r²SCAN predicts that body-centered cubic Ta (+1.5% biaxial strain in the (001) plane, other dimensions held) has a phonon-limited resistivity at 300 K of 16.5 μΩ cm. Experimentally, unstrained Ta (Im-3m) has a resistivity of 12.45 μΩ cm (293 K). PET-OMat-S (machine-learned potential) gives B1 LaS (-2.4% biaxial strain in the (001) plane, other dimensions held) an energy relative to the unstrained cell of 20.31 meV/atom and a mean in-plane stress, positive in tension of -5.799 GPa. PBEsol on HSE06 bands with spin–orbit coupling predicts that GaSrSiH [P3m1, #156] (+1.2% biaxial strain in the (0001) plane) has an electron mobility at 300 K (mean over directions) of 246.6 cm²/(V s), an electron mobility at 300 K (in the strained plane, on average) of 323.2 cm²/(V s), an electron mobility at 300 K (normal to the strained plane) of 93.24 cm²/(V s), a hole mobility at 300 K (mean over directions) of 283.7 cm²/(V s), a hole mobility at 300 K (in the strained plane, on average) of 311.3 cm²/(V s) and a hole mobility at 300 K (normal to the strained plane) of 228.5 cm²/(V s). r²SCAN predicts that vacancy-ordered double perovskite SnCs₂Cl₆ has a volume of 31.8 Å³/atom. Experiment gives it a volume of 30.78 Å³/atom (diffraction). PBEsol gives rocksalt TaC an elastic constant C44 of 185.3 GPa, a Poisson's ratio (Hill average) of 0.226, a longitudinal speed of sound in a polycrystal of 6.700 km/s, a transverse speed of sound in a polycrystal of 3.986 km/s and an elastic Debye temperature of 591.9 K. When it is measured, the C44 is 153 GPa (B1, single crystal, ultrasonics), the Poisson's ratio is 0.24 (face centered cubic) and the Debye temperature is 572 K (NaCl type, from elastic constants). PBEsol predicts that cubic BAs (-2.4% biaxial strain in the (111) plane) has a hole mass (harmonic mean over directions) of 0.238 m_e, an energy relative to the unstrained cell of 20.10 meV/atom and a mean in-plane stress, positive in tension of -9.949 GPa. PBE predicts that LuKS₂ [R3̄m, #166] has a volume of 25.1 Å³/atom. As measured, it has a volume of 24.61 Å³/atom (301 K, diffraction). PBEsol predicts that Al3InP4 [P-43m] has a volume of 21.6 Å³/atom. PET-MAD-S 1.6 (machine-learned potential) predicts that WAlCN [P3m1, #156] has a lowest optical phonon at the zone centre (negative if imaginary) of 160.3 cm⁻¹. HSE06 gives TeSe₃ [R3̄c, #167] a theoretical band gap of 0.00 eV. PBEsol predicts that Al₂GaBN₄ [I4̄2m, #121] has a mean electron mass of 0.38 m_e. revPBE gives fluorite-type Ga₂Au a density of states within about 0.2 eV of the Fermi level of 0.333 states/eV per atom, a mean Fermi velocity of 11.31 10⁵ m/s, a shear modulus (Hill average) of 16.73 GPa, a Young's modulus (Hill average) of 46.33 GPa, an elastic constant C11 of 80.59 GPa and an elastic constant C12 of 60.11 GPa. AM05 predicts that half-Heusler CoTiSb (remark: doubtful: the differences between the cells may be largely numerical noise or rounding; without LO-TO splitting) has a top optical phonon of 262 cm-1. In experiments on it, the highest zone-centre phonon is 264 cm⁻¹ (half-Heusler, 300 K, Raman spectroscopy). r²SCAN predicts that beta-Mg₂Si (-0.75% biaxial strain in the (001) plane) has a lowest optical phonon at the zone centre (negative if imaginary) of 264.2 cm⁻¹. PBE+D3 predicts that cubic CaF₂ has a volume of 14.0 Å³/atom. In the lab, it shows a volume of 13.58 Å³/atom (diffraction). MACE-MPA-0 (machine-learned potential) predicts that sphalerite (ZnS) has a bulk modulus of 71 GPa. When it is measured, the bulk modulus is 77.1 GPa. SevenNet-l3i5 (machine-learned potential) gives Al₆WCu [P4/mmm, #123] a shear modulus (Hill average) of 26.89 GPa, a Young's modulus (Hill average) of 75.11 GPa, an elastic constant C11 of 167.9 GPa, an elastic constant C12 of 120.3 GPa, an elastic constant C13 of 98.08 GPa and an elastic constant C33 of 137.9 GPa. PBEsol gives rocksalt BaS [Fm3̄m, #225] a bulk modulus of 46 GPa. In the lab, BaS (Fm-3m) shows a bulk modulus of 55.6 GPa. PET-OMAD-S (machine-learned potential) predicts that Cd₂AgAu [Fm3̄m, #225] has a bulk modulus of 100 GPa. PBE gives ordered Rb₀.₂₅K₀.₇₅Br [Pm3̄m, #221] an energy of mixing from KBr and RbBr in the Fm-3m structure of 5.969 meV/atom. PBE predicts that ordered Zn₀.₅Cd₀.₅Te [P4̄m2, #115] has a volume of 32.5 Å³/atom. PBEsol gives pyrite-type CuS₂ a lattice constant a of 5.710 Å, a density of 4.556 g/cm³ and a mean distance to the nearest neighbour of 2.154 Å. Experiment gives CuS2 (Pa-3) a = 5.79 Å (pyrite) and a density of 4.24 g/cm³ (pyrite type). r²SCAN predicts that B2 InPd has an electron-phonon coupling constant λ of 0.489 and an electrons' mean free path at 300 K of 9.524 nm. PET-OMAD-S (machine-learned potential) gives B1 LiCl a Poisson's ratio (Hill average) of 0.221, a longitudinal speed of sound in a polycrystal of 5.484 km/s, a transverse speed of sound in a polycrystal of 3.283 km/s and an elastic Debye temperature of 427.1 K. When it is measured, the Poisson's ratio is 0.245 (298 K), the longitudinal speed of sound is 5.26 km/s (298 K), the transverse speed of sound is 3.052 km/s (rock salt, 295 K, Hill average of measured single-crystal constants, ultrasonic pulse) and the Debye temperature is 422 K (calorimetric, limit T to 0 K).